Calculated properties

Q: What does HSE give for a freestanding sheet of GeBi<sub>2</sub>Te<sub>4</sub>?
A: The computed band gap is 0.64 eV.

Task: estimate the SevenNet-0 (machine-learned potential) result for monoclinic ordered W<sub>0.5</sub>Mo<sub>0.5</sub>Si<sub>2</sub> (P2) (-0.8% (010) biaxial strain).
Answer: strain energy 1.233 meV/atom and mean biaxial stress (tension positive) -1.803 GPa

Task: estimate the rigid-ion Morse (force field) result for cubic ordered BaZr<sub>0.5</sub>Ti<sub>0.5</sub>O<sub>3</sub> (Fm-3m) ([001] axis strained by +1%, remaining dimensions unchanged).
Answer: strain energy 1.079 meV/atom and uniaxial tensile stress (negative in compression) 2.470 GPa

Task: estimate the AM05 result for MnP-type WP.
Answer: mean density of states in a window of roughly ±0.2 eV centred on E<sub>F</sub> 0.397 states/eV per atom

Q: What does PBE0@PBE give for monoclinic GaAl<sub>2</sub>PAs<sub>2</sub> (Cm)?
A: The computed E<sub>g</sub>^dir is 2.914 eV.

Q: What does LDA give for WC-type MoN (P-6m2) (remark: doubtful: it includes the strain energy of another functional's geometry)?
A: The heat of formation is -0.74 eV per atom.
When MoN (phase not stated) is measured, the formation enthalpy is -70 kJ/mol, or -0.363 eV/atom.

Task: estimate the MACE-MPA-0 (machine-learned potential) result for Mn2ZnTe3 (P-3m1) (-1.5% uniaxial strain along [0001], other dimensions held).
Answer: strain energy 1.314 meV/atom and uniaxial tensile stress (negative in compression) -1.166 GPa

Q: What does r²SCAN give for tetragonal Ca<sub>4</sub>BiAs (I4mm)?
A: The calculated density is 4.054 g/cm3, the ⟨d<sub>NN</sub>⟩ is 3.100 angstrom, the unit cell dimension a is 4.707 angstrom, the cell length c is 16.42 angstrom and the average distance from the Bi site to its 9 nearest neighbors is 3.343 angstrom.

Task: estimate the r²SCAN result for CoPt2Ni (Cmmm) (remark: not the ground state).
Answer: mean density of states in a window of roughly ±0.4 eV centred on E<sub>F</sub> 0.923 states/eV per atom and maximum spin magnetic moment on a single atom 2.145 Bohr magnetons

Task: estimate the vdW-DF result for RhIr3O8 (Cmmm) (+1% biaxial strain in the (001) plane).
Answer: mean density of states in a window of roughly ±0.4 eV centred on E<sub>F</sub> 0.537 states/eV per atom, strain energy 2.761 meV/atom and mean biaxial stress (tension positive) 3.809 GPa

Q: What does LDA give for SnZnO2 (R-3m)?
A: The volume per atom is 14.4 A^3/atom.

Task: estimate the AM05 result for trigonal Fe<sub>3</sub>Co<sub>2</sub>Mn (P-3m1).
Answer: net magnetization 2.10 Bohr magnetons per atom

Q: What does r²SCAN give for HfZr4NbN6 (Cm) (-3% biaxial strain in the (001) plane)?
A: The longest center-to-vertex distance in the Nb coordination polyhedron is 2.352 angstrom and the (001) out-of-plane strain is 2.110 %.

Task: estimate the revTPSS result for rhombohedral Ru<sub>2</sub>NiAg (R-3m) (remark: doubtful: it includes the strain energy of another functional's geometry).
Answer: heat of formation 0.37 eV per atom

Q: What does SevenNet-0 (machine-learned potential) give for SSeTeZn₃ (P3m1)?
A: The G<sub>Hill</sub> is 18.67 GPa, the E<sub>Hill</sub> is 50.44 GPa, the C11 is 84.20 GPa, the C12 is 44.42 GPa, the C13 is 38.21 GPa and the C33 is 97.00 GPa.

Q: What does GLLB-SC give for vacancy-ordered double perovskite Cs<sub>2</sub>TeCl<sub>6</sub> (Fm-3m) (+2% (001) biaxial strain, out-of-plane dimension fixed)?
A: The m<sub>e</sub>* is 0.88 m₀.

Q: What does MACE-MPA-0 (machine-learned potential) give for rhombohedral GeS (R3m) (-2% strain applied along the [0001] axis)?
A: The volume per atom is 20.8 A^3/atom.
As measured, unstrained GeS (Pnma) has a volume of 20.54 Å³/atom (diffraction).

Q: What does rigid-ion Morse (force field) give for orthorhombic ordered Sn<sub>0.5</sub>Si<sub>0.5</sub>O<sub>2</sub> (Cmmm) (-0.5% strain applied along the [001] axis)?
A: The volume per atom is 10.1 A^3/atom.

Q: What does PBE+D3(BJ) give for monoclinic ordered MoS<sub>1.5</sub>Se<sub>0.5</sub> (P2/m)?
A: The calculated density is 5.687 g/cm3, the ⟨d<sub>NN</sub>⟩ is 2.418 angstrom, the unit cell dimension a is 5.501 angstrom, the b-axis lattice constant is 3.179 angstrom, the cell length c is 12.26 angstrom and the β (conventional cell) is 90.49 °.

Q: What does GGA-PBEsol give for FeSi-type OsSi (-2% (111) biaxial strain)?
A: The strain energy is 17.61 meV/atom and the mean biaxial stress (tension positive) is -10.58 GPa.

Task: estimate the MACE-MPA-0 (machine-learned potential) result for tetragonal ordered Pb<sub>2</sub>AlTa<sub>0.5</sub>Nb<sub>0.5</sub>O<sub>6</sub> (I4/mmm).
Answer: bulk modulus K 168 GPa

Task: estimate the PET-OMat-S (machine-learned potential) result for trigonal ordered InAs<sub>0.5</sub>Sb<sub>0.5</sub> (P3m1).
Answer: heat of formation -0.15 eV per atom

Q: What does GGA-PBEsol give for tetragonal TiVMnFe (P4mm) (under 10 GPa pressure) (remark: doubtful: the average over energy may be far from the value at the Fermi level itself, and can even change the other way)?
A: The mean density of states in a window of roughly ±0.2 eV centred on E<sub>F</sub> is 0.281 states/eV per atom.

Q: What does GGA-PBE give for delafossite AgAlO2 (R-3m)?
A: The minimum optical phonon frequency ω<sub>min</sub> at the Γ point (imaginary modes negative) is 92.74 1/cm.

Q: What does SevenNet-0 (machine-learned potential) give for monoclinic Rb<sub>4</sub>Pd<sub>3</sub>Ni<sub>3</sub>S<sub>8</sub> (C2)?
A: The volume per atom is 24.8 A^3/atom.

Q: What does HSE06@PBE give for CdZnSSe (Cm)?
A: The computed band gap is 1.90 eV.
In experiments on Cd0.5Zn0.5S0.5Se0.5 (wurtzite, P63mc), the band gap is 2.43 eV (film, 300 K, optical transmission).

Task: estimate the LDA+U result for orthorhombic TiVO<sub>4</sub> (Cmmm).
Answer: mean density of states in a window of roughly ±0.2 eV centred on E<sub>F</sub> 0.391 states/eV per atom, near-E<sub>F</sub> spin polarization 100 % and maximum spin magnetic moment on a single atom 1.099 Bohr magnetons

Task: estimate the GGA-PBE result for orthorhombic W<sub>2</sub>MoO<sub>9</sub> (Cmmm) (+2% strain applied along the [100] axis).
Answer: volume per atom 15.6 A^3/atom

Q: What does GGA-PBEsol give for monoclinic ordered Mg<sub>0.5</sub>Cd<sub>0.5</sub>Se<sub>0.25</sub>Te<sub>0.75</sub> (Cm) (+1.6% strain applied along the [001] axis)?
A: The computed band gap is 1.19 eV.

Task: estimate the revPBE+D3(BJ) result for rhombohedral ordered Ga<sub>0.5</sub>Al<sub>1.5</sub>O<sub>3</sub> (R32) (remark: doubtful: it includes the strain energy of another functional's geometry).
Answer: energy difference ΔE with respect to the R3 ordered configuration 10.14 meV/atom

Q: What does LDA give for orthorhombic CdZnGeO<sub>4</sub> (Imma)?
A: The volume per atom is 11.4 A^3/atom.

Q: What does LDA give for SrRuO3 (I4/mcm)?
A: The mean density of states in a window of roughly ±0.2 eV centred on E<sub>F</sub> is 0.806 states/eV per atom, the near-E<sub>F</sub> spin polarization is -11.42 % and the maximum spin magnetic moment on a single atom is 0.593 Bohr magnetons.
Experiment gives SrRuO3 (Pnma) an ordered moment of 1.4 μB (for Ru, at a low temperature, by neutron diffraction, on a powder).